[HSE06] Mg-Hf-Zr compound MgHfZr (No. 10), (1,1) superlattice (remark: doubtful: it includes the strain energy of another functional's geometry): E_form = 0.0 eV per atom
[TM] barium zirconium arsenide (BaZrAs₂) (No. 194): atomic volume = 26 Å³ per atom
[PBEsol] VZnAlGa (Pmm2), 2 + 2 superlattice: atomic volume = 14 Å³ per atom
[r2SCAN-L] Ti-Ni-Pt compound Ti₄Ni₃Pt₃ (No. 38), (1,1) superlattice: theoretical E_g = 0.0 eV
[PET-OMat-S (machine-learned potential)] Ge1 Nb6 Sb1 (No. 200), (1,1) superlattice: E_form = -0.3 eV per atom
[r2SCAN] copper germanium selenide (No. 9) (remark: doubtful: it includes the strain energy of another functional's geometry): E_form = -0.3 eV per atom [experiment: formation enthalpy -173.9 kJ/mol (powder, 298 K, EMF with a solid Cu+ electrolyte)]
[OFR2] As1 Cu1 Si1 Te1 (No. 160): density of states N(E) averaged over approximately E_F ± 0.4 eV = 0.292 states/eV per atom
[HSE06] As1 Li1 S1 Se1 (No. 6): strong-absorption edge at α = 10 × 10⁴ cm⁻¹ = 0.652 eV, n(589 nm) = 2.389, n(193 nm) = 2.083, absorption index k at 193 nm = 1.842
[HSE06] barium silver zinc germanide (BaAg₂ZnGe) (No. 44): density of states N(E) averaged over approximately E_F ± 0.4 eV = 0.296 states/eV per atom
[r2SCAN] Ca-Ag-Ga compound Ca₂Ag₃Ga (No. 166): atomic volume = 21 Å³ per atom
[PET-OMat-S (machine-learned potential)] W-Ir compound WIr₄ (No. 87): atomic volume = 15 Å³ per atom
[TM] Ba2Cu3 (R-3m): theoretical E_g = 0.0 eV
[HSE06] yttrium lutetium lanthanum oxide (YLuLa₆O₂) (No. 123), (1,1) superlattice: theoretical E_g = 0.0 eV
[BEEF-vdW] Ge1 Pd1 Pt1 Si1 Zr1 (No. 21), (1,1) superlattice: density of states N(E) averaged over approximately E_F ± 0.4 eV = 0.569 states/eV per atom
[vdW-DF-cx] Cd2 K2 O4 Rb1 Tl1 (No. 99), (2,2) superlattice: theoretical E_g = 0.6 eV
[PBEsol+DMFT] Heusler FeCo₂Ge (No. 225): maximum long-time d-shell magnetic moment in the paramagnetic phase = 2.572 μB, maximum equal-time d-shell moment = 2.760 μB
[r2SCAN] zirconium molybdenum magnesium carbide (ZrMoMgC) (No. 186): atomic volume = 17 Å³ per atom
[HSE06] SnSb (Pmna), 2 + 2 superlattice: density of states N(E) averaged over approximately E_F ± 0.4 eV = 0.410 states/eV per atom
[LDA] S1 Te1 W1, 2D sheet, bilayer, 180° twist, S on top of W (remark: doubtful): conduction band minimum below the vacuum level = 3.3 eV
[SevenNet-l3i5 (machine-learned potential)] ordered Cs₀.₅Rb₀.₅BrCl₂ (No. 166), (1,1) superlattice: atomic volume = 35 Å³ per atom
[PET-OMat-S (machine-learned potential)] titanium aluminum indium nitride (Ti₂AlInN) (No. 10), (1,1) superlattice: incompressibility = 103 GPa
[r2SCAN+rVV10] Rh6 Sb1 Ta1 (No. 123), (1,1) superlattice: density of states N(E) averaged over approximately E_F ± 0.4 eV = 0.615 states/eV per atom
[PBEsol] ordered Ta₀.₅Nb₁.₅CoNi (No. 8), (2,2) superlattice: E_form = -0.1 eV per atom
[PBEsol] ordered Mo₀.₅W₀.₅CrNi (No. 51), (2,2) superlattice: density of states N(E) averaged over approximately E_F ± 0.4 eV = 1.128 states/eV per atom
[HSE06+D3] silicon phosphide, 2D sheet, two monolayers in the same orientation, phosphorus above silicon: theoretical lowest direct band-gap energy E_dir = 2.751 eV, binding energy per unit area between the two layers = 0.212 J m-2
[MACE-MPA-0 (machine-learned potential)] In-Cu-Ir compound In₂Cu₅Ir₅ (No. 13), (2,2) superlattice: E_form = 0.2 eV per atom
[PBEsol] ordered CoTe₀.₅Se₀.₅S (No. 4), (2,2) superlattice: E_form = -0.4 eV per atom
[r2SCAN+D4] lutetium oxybromide, 2D sheet: ionisation energy = 7.4 eV
[r2SCAN] Hg2 O1 Te1 (No. 122): spectral reflectance at 589 nm = 37.21 %, n(589 nm) = 3.115, absorption index k at 589 nm = 1.706, n(193 nm) = 1.704, absorption index k at 193 nm = 1.686
[r2SCAN] Na2TiAlTe4 (P-3m1), 1 + 1 superlattice: density of states N(E) averaged over approximately E_F ± 0.4 eV = 0.298 states/eV per atom, spin polarization P close to the Fermi level = 91.60 %, largest atomic spin magnetic moment = 0.929 μB
[BEEF-vdW] Ca2Co3Pb (R-3m) (remark: doubtful: it includes the strain energy of another functional's geometry): E_form = 0.2 eV per atom
[r2SCAN] Yb-Pd-Pt-Pb compound YbPdPtPb (No. 123), (2,2) superlattice (remark: doubtful: two programs disagree under PBEsol): density of states N(E) averaged over approximately E_F ± 0.4 eV = 0.415 states/eV per atom